Computed values

* CuNi(CN2)2 in P21/c: r2SCAN+rVV10 volume 9.9 A^3/atom
* ZrMn$_{6}$Sn$_{4}$As$_{2}$ in P6/mmm: DFT-r2SCAN calculated energy band gap 0.00 eV
* ReTiBa2O6 in P4/mmm: r2SCAN+U calculated energy band gap 0.21 eV
* Ba$_{5}$O$_{3}$I$_{4}$ in Imm2: DFT-HSE06 calculated energy band gap 3.69 eV
* Li$_{2}$PtSb in F$\bar{4}$3m: DFT-r2SCAN calculated energy band gap 0.00 eV
* MnVO$_{4}$ in C2/c: r2SCAN+U D$_{calc}$ 3.86 g cm⁻³, ΔE vs. competing phases 0 meV per atom
* CuTe2Cl in P21: r2SCAN+rVV10 formation energy from the elements -0.35 eV/atom
* AgNiF4 in P-1: DFT-PBE D$_{calc}$ 4.80 g cm⁻³, ΔE vs. competing phases 29 meV per atom, E$_{coh}$ 3.39 eV/atom, Fermi-level density of states 0.45 per eV per atom
* NaMgBi in Pnma: DFT-r2SCAN formation energy from the elements -0.52 eV/atom
* hexagonal CsMnF$_{3}$: r2SCAN+rVV10 formation energy from the elements -3.03 eV/atom
* Mg$_{2}$ZrBr$_{6}$ in P3m1: rev-vdW-DF2 volume 25.8 A^3/atom
* K$_{2}$Te$_{3}$ in Pnma: r2SCAN+rVV10 calculated energy band gap 0.81 eV
* TiCoB3 in Imma: DFT-r2SCAN B$_{0}$ 278 GPa
* PdTa$_{2}$S$_{6}$ in C2/m: DFT-PBEsol volume 19.4 A^3/atom [measured: volume 19.25 Å³/atom (diffraction)]
* MgHg$_{2}$Se$_{3}$ in Imm2: r2SCAN+rVV10 volume 27.9 A^3/atom
* ZrNiAl-type ErPdAl: DFT-PBE D$_{calc}$ 8.45 g cm⁻³, ΔE vs. competing phases 9 meV per atom, Fermi-level density of states 0.69 per eV per atom
* AgAlS$_{2}$ in P3m1: DFT-HSE06 calculated energy band gap 2.85 eV [measured: AgAlS2 (I-42d): band gap 3.13 eV (single crystal, room-temperature gap)]
* CN$_{2}$S$_{2}$Cl$_{2}$ in Cmme: r2SCAN+D4 volume 20.3 A^3/atom
* PBrF$_{4}$ in Cmcm: r2SCAN+D4 net magnetization 0.00 μ_B/atom
* ZrFe$_{2}$P$_{2}$ in I4/mmm: DFT-r2SCAN D$_{calc}$ 6.98 g cm⁻³, E$_{coh}$ 5.15 eV/atom, Fermi-level density of states 0.363 per eV per atom
* Cs$_{2}$CuFeF$_{6}$ in Fm$\bar{3}$m: r2SCAN+U volume 15.8 A^3/atom
* LaNiSb$_{2}$ in P4/nmm: r2SCAN+rVV10 net magnetization 0.00 μ_B/atom
* LiMnGa2O5 in C2/m, double counting: following, kelvin: 600: PBEsol+DMFT at 600 K, paramagnetic PM-phase electronic gap within DMFT 2.5 eV, maximum single-axis long-lived local moment of the paramagnetic phase from DMFT 3.9 Bohr magnetons, maximum instantaneous local moment along a single axis (DMFT) 3.99 Bohr magnetons
* Rb$_{2}$PtH$_{6}$ in Fm$\bar{3}$m: r2SCAN+rVV10 net magnetization 0.00 μ_B/atom
* NiHf2Te2 in I4/mmm: r2SCAN+rVV10 formation energy from the elements -0.54 eV/atom
* NbKrBr$_{5}$ in P$\bar{1}$: r2SCAN+rVV10 rigidity modulus 5 GPa, modulus of elasticity 14 GPa
* AcZn$_{2}$GeSi in I4mm: r2SCAN+rVV10 volume 20.2 A^3/atom
* Ge2As2Se5 in P-3m1: r2SCAN+rVV10 volume 22.5 A^3/atom
* Ba$_{2}$InHO$_{3}$ in Immm: DFT-HSE06 calculated energy band gap 4.15 eV
* BaCu$_{4}$Al$_{4}$ in I4/m, spin-restricted: DFT-r2SCAN volume 18.2 A^3/atom
* Ca4AsBr5 in C2/m: HSEsol formation energy from the elements -2.05 eV/atom
* NbO(PO4) in P4/nmm: r2SCAN+rVV10 volume 12.0 A^3/atom [measured: NbO(PO4) (P4/n): volume 11.97 Å³/atom (diffraction)]